Experiment gives Be4B (P4/nmm) a = 3.369, c = 7.05 Å (diffraction). When Be<sub>4</sub>B (space group No. 129) is calculated with rev-vdW-DF2, the lattice parameter a is 3.340 Å and the c-axis lattice parameter is 7.001 Å. We ran RPBE on Cs<sub>2</sub>AgBiBr<sub>6</sub> double perovskite (remark: the highest of several) and found that its longitudinal optical phonon frequency at the Γ point is 147 cm-1. We ran vdW-DF-cx on Zr2InC MAX phase (space group P63/mmc) and found that its elastic modulus C<sub>33</sub> is 229 GPa, its elastic modulus C<sub>44</sub> is 78.9 GPa and its elastic modulus C<sub>66</sub> is 98.2 GPa. In the lab, Ga2S3 (Cc) shows a highest zone-centre phonon of 407 cm⁻¹ (powder, Raman scattering). When alpha′-Ga<sub>2</sub>S<sub>3</sub> (space group No. 9) is calculated with PET-MAD, harmonic, on a structure that the potential relaxed and DFT didn't (remark: without LO-TO splitting), the highest optical phonon frequency at Γ is 400 cm-1. We ran RPBE on BaLa<sub>2</sub>ZnO<sub>5</sub> (space group No. 140) (remark: of the electrons alone, at long wavelengths) and found that its RI is 2.18 and its birefringence Δn is 0.0230. In experiments on BaZnOS (Cmcm), the volume is 19.47 Å³/atom (240 K, diffraction). We ran HSEsol on BaZnOS (space group No. 63) and found that its volume per atom is 18.9 A^3/atom. When Na<sub>2</sub>CdGe<sub>2</sub>Se<sub>6</sub> (space group No. 9) is calculated with r2SCAN-L, the lattice parameter a is 7.630 Å, the unit cell dimension b is 13.278 Å, the c-axis lattice parameter is 12.223 Å and the lattice parameter β is 98.42 degrees. We ran HSEsol on anti-ReO3 Cu<sub>3</sub>N and found that its maximum Gamma-point phonon wavenumber with the LO-TO correction is 705 cm-1 and its longitudinal optical phonon frequency at the Γ point is 705 cm-1. As measured, Ni2SiO4 (Pnma) has an ordered moment of 2.08 μB (for Ni, the larger of two sites' moments, at 2 K, by neutron diffraction, on a powder). When gamma-Ni<sub>2</sub>SiO<sub>4</sub> is calculated with LAK, the site-resolved spin magnetic moment of Ni is 1.70 μB. We ran r2SCAN, corrected for spin-orbit coupling on Sr2SnS3F2 (space group Pnma) and found that its enthalpy of formation is -2.43 eV/atom. As measured, LiNbO3 (R3c) has a formation enthalpy of -1365.2 kJ/mol (hexagonal, 298 K). When ferroelectric LiNbO<sub>3</sub> (space group No. 161) is calculated with r2SCAN+D4, the enthalpy of formation is -2.84 eV/atom. As measured, BaSi2O5 (Pnma) has a formation enthalpy of -585.5 kcal/mol (298 K). When sanbornite (BaSi<sub>2</sub>O<sub>5</sub>) is calculated with r2SCAN+rVV10, the enthalpy of formation is -3.21 eV/atom. When B1 CaTe is calculated with PBE, the elastic modulus C<sub>33</sub> is 82.3 GPa, the elastic modulus C<sub>44</sub> is 18.5 GPa and the elastic modulus C<sub>66</sub> is 18.5 GPa. In experiments on Bi2Te3 (R-3m), the smallest direct gap is 0.18 eV. When rhombohedral Bi2Te3 (space group R-3m) (on the r2SCAN+rVV10 structure) is calculated with r2SCANh, the calculated min. direct gap is 1.04 eV. In the lab, Cs3Sb2I9 (P-3m1) shows a volume of 46.04 Å³/atom (diffraction). When Cs<sub>3</sub>Sb<sub>2</sub>I<sub>9</sub> (space group No. 164) is calculated with vdW-DF2, the volume per atom is 50.6 A^3/atom. As measured, AgAuTe4 (P2/c) has a bulk modulus of 41.1 GPa (low-pressure monoclinic P2/c, single crystal, 300 K, high-pressure XRD). When sylvanite (AgAuTe<sub>4</sub>) is calculated with LAK, the B<sub>0</sub> is 27 GPa. In experiments on CsLaP4O12 (P21), the volume is 16.23 Å³/atom (293 K, diffraction). When CsLaP<sub>4</sub>O<sub>12</sub> (space group No. 4) is calculated with r2SCAN+rVV10, the volume per atom is 16.2 A^3/atom. When Bi<sub>2</sub>Fe<sub>4</sub>O<sub>9</sub> (space group No. 55) is calculated with r2SCAN+U, corrected for spin-orbit coupling, the enthalpy of formation is -1.54 eV/atom. As measured, HgIn2Se4 (I-4) has a band gap of 1.45 eV. We ran G0W0@r2SCAN on defect chalcopyrite HgIn<sub>2</sub>Se<sub>4</sub> (r2SCAN+rVV10 optimized structure) and found that its calculated E<sub>g</sub> is 1.64 eV. In the lab, RuAs2 (Pnnm) shows a band gap of 0.8 eV. When anduoite (RuAs<sub>2</sub>) is calculated with LAK, the calculated E<sub>g</sub> is 0.65 eV. In experiments on Sb2S3 (Pnma), the volume is 24.38 Å³/atom (293 K, diffraction). We ran HSE06 on stibnite (Sb<sub>2</sub>S<sub>3</sub>) and found that its volume per atom is 26.1 A^3/atom. We ran RPBE on Fe<sub>2</sub>(SeO<sub>3</sub>)<sub>3</sub> (space group No. 176) (remark: in its own antiferromagnetic order) and found that its total magnetic moment per atom is 0.00 μ_B/atom. We ran r2SCAN on chalcopyrite ZnGeAs<sub>2</sub> and found that its cohesive energy (E<sub>c</sub>) is 3.00 eV/atom. We ran r2SCAN+U+rVV10 with independent particles and G0W0's gap, at 589 nm on CdI2-type CoBr<sub>2</sub> (at the r2SCAN+U+rVV10 geometry) and found that its RI is 2.17 and its birefringence Δn is 0.0784. Experimentally, SrCl2 (Fm-3m) has a C44 of 9.72 GPa (195 K, ultrasonic pulse echo). When fluorite-type SrCl<sub>2</sub> is calculated with r2SCAN0, the elastic modulus C<sub>33</sub> is 75.5 GPa, the elastic modulus C<sub>44</sub> is 10.3 GPa and the elastic modulus C<sub>66</sub> is 10.3 GPa. Experimentally, Co2MnSi (Fm-3m) has a formation enthalpy of -169 kJ/mol (at 298 K, by direct synthesis calorimetry). When Heusler Co2MnSi (space group Fm-3m) is calculated with B3LYP, the enthalpy of formation is -0.27 eV/atom. When ZnWO4 (space group P2/c) is calculated with r2SCAN, the calculated E<sub>g</sub> is 3.29 eV. We ran r2SCAN+rVV10 on chalcopyrite ZnSnAs<sub>2</sub> (space group No. 122) and found that its elastic modulus C<sub>33</sub> is 97.6 GPa, its elastic modulus C<sub>44</sub> is 47.1 GPa and its elastic modulus C<sub>66</sub> is 47.2 GPa. Experiment gives FeCO3 (R-3c) a bulk modulus of 117 GPa (calcite structure, powder, 300 K, high-pressure XRD). We ran PBEsol on siderite (FeCO<sub>3</sub>) (space group No. 167) and found that its B<sub>0</sub> is 122 GPa. In the lab, Fe2As (P4/nmm) shows an ordered moment of 1.28 μB (for Fe, 290 K, Fe I site). We ran AM05 on Fe<sub>2</sub>As (space group No. 129) and found that its site-resolved spin magnetic moment of Fe is 1.97 μB. Experimentally, V5Ge3 (I4/mcm) has a formation enthalpy of -331.8 kJ/mol (tetragonal, 298 K). We ran r2SCAN on V<sub>5</sub>Ge<sub>3</sub> (space group No. 140) and found that its enthalpy of formation is -0.43 eV/atom. When C15 LuIr<sub>2</sub> is calculated with MS2, the enthalpy of formation is -0.76 eV/atom.